{"compound": "Ta2SiS2", "space_group": "R-3m", "method": "PBE+D3(BJ)", "E_f [eV/atom]": -0.65}
{"compound": "orthorhombic AsClV", "space_group": "Amm2, No. 38", "system": "-4.5% (100) biaxial strain", "method": "r2SCAN+rVV10", "remark": "doubtful", "maximum local spin moment [μ_B]": 1.735}
{"compound": "hexagonal Co6TaW", "space_group": "P-6m2, No. 187", "method": "LDA", "DOS within ~0.2 eV of E_F [states/eV per atom]": 0.950}
{"compound": "monoclinic O6Pb2SnZr", "space_group": "Cm, No. 8", "system": "+1.2% (001) biaxial strain", "method": "LAK", "effective mass of electrons [m₀]": 0.36}
{"compound": "tetragonal ordered Ta0.5Nb0.5Ru3", "space_group": "P4/mmm, No. 123", "system": "+2.4% shear deformation between [001] and [110]", "method": "r2SCAN", "mean distance to the closest neighbouring atom [Å]": 2.717, "smallest first-neighbour distance of niobium [Å]": 2.718, "largest Nb–ligand distance in the first coordination shell [Å]": 2.765}
{"compound": "tetragonal CoCu3", "space_group": "P4/mmm, No. 123", "method": "PBEsol", "E_f [eV/atom]": 0.10}
{"compound": "cubic CaNbO6PbZr", "space_group": "F-43m, No. 216", "method": "SevenNet-0 (machine-learned potential)", "volume per atom [Å³ per atom]": 14.1}
{"compound": "monoclinic Al2GaN4Y", "space_group": "C2/m, No. 12", "system": "uniaxial [100] strain of -0.5%", "method": "LAK", "remark": "doubtful: it relaxed to a cell whose proportions differ from the given one's by over 8%", "effective mass of electrons [m₀]": 0.28}
{"compound": "hexagonal SSeW", "space_group": "P-6m2, No. 187", "method": "LDA", "theoretical E_g [eV]": 0.81, "measured": "SSeW (P3m1): optical gap 1.9 eV (film, 1 layer, 0 K, photoluminescence)"}
{"compound": "orthorhombic BiCa2O6Ta", "space_group": "Pmm2, No. 25", "method": "PBE", "effective mass of electrons [m₀]": 2.01}
{"compound": "CsCl-type MgPd", "space_group": "Pm-3m, No. 221", "system": "uniaxial [001] strain of +2%", "method": "PET-MAD-S 1.6 (machine-learned potential)", "remark": "without LO-TO splitting", "ω_max(Γ) [cm^-1]": 243}
{"compound": "orthorhombic ordered Hf0.25Zr0.75O2", "space_group": "Pmm2, No. 25", "system": "uniaxial [010] strain of -2.4%", "method": "PBEsol", "volume per atom [Å³ per atom]": 10.9}